Calculations on Au_P (site 4 of 4) in β-zinc diphosphide (#14) (1 out of 16) with DD-r2SCANH yield a computed width of the largest electronic gap close to EF of 0.618 eV and a computed energy gap between occupied and unoccupied states of 0.618 eV. Experiment gives undoped ZnP2 (beta, monoclinic, P21/c) a band gap of 1.6 eV (exciton optical spectroscopy).

Calculations on Cs2CaCl2IBr (Cmcm) with GGA-PBEsol yield an average volume per atom of 38.0 Å^3/atom.

With rVV10, we obtain for Pt1 S2 Se2 Sn1 (#8) (remark: without LO-TO splitting) a highest optical phonon frequency at Γ of 288 cm^-1.

Calculations on Ba1 F1 Mg1 P1 (#129) with HLE17 yield a computed energy band gap of 2.45 eV.

Calculations on the titanium tantalum niobium germanide TiTa4NbGe3 (#146) with MS1 yield a DOS within ~0.4 eV of EF of 0.511 states/eV per atom.

With HSE, we obtain for Ac4 H4 S1 Se2 Te1 (#12) an E_form of -1.63 eV atom⁻¹.

With r²SCAN, we obtain for Te_S in rhodium tin sulfide RhSnS (#2) (1 out of 12) a unit-cell edge length a of 6.250 Å, a length of lattice vector b of 6.273 Å, a cell parameter along the c axis of 6.308 Å, an average nearest-neighbor distance at the 4-coordinate dopant site of 2.605 Å and a change in cell volume per atom of 1.791 %.

With r²SCAN, we obtain for Sn_Ge in scandium zinc aluminum germanide Sc3ZnAl3Ge2 (#157) (1 out of 6) a DOS within ~0.4 eV of EF of 0.435 states/eV per atom.

Calculations on Ta_Hf× (site 3 of 4) in Hf4 S1 Se9 Ta1 (#1) (30-site supercell, all Δμ = 0 relative to the elemental phases) with HSE06+D3(BJ) (remark: doubtful: it includes the strain energy of another functional's geometry) yield a defect formation enthalpy ΔHf of 1.96 eV.

With r²SCAN, we obtain for the Fe-Co compound Fe6Co (#139) a DOS within ~0.4 eV of EF of 0.562 states/eV per atom, a spin polarisation near the Fermi level of -52.63 % and a largest local magnetic moment (spin contribution) of 2.896 μB.

With r²SCAN, we obtain for In_Bi× in indium monobismuthide (InBi) (#87) (24-atom simulation cell, In-rich chemical potentials) (remark: doubtful) a defect formation enthalpy ΔHf of 0.12 eV.

Calculations on As2 Se1 Zn4 (#63) with r²SCAN yield a unit-cell edge length a of 6.635 Å, a length of lattice vector b of 11.20 Å and a cell parameter along the c axis of 7.981 Å.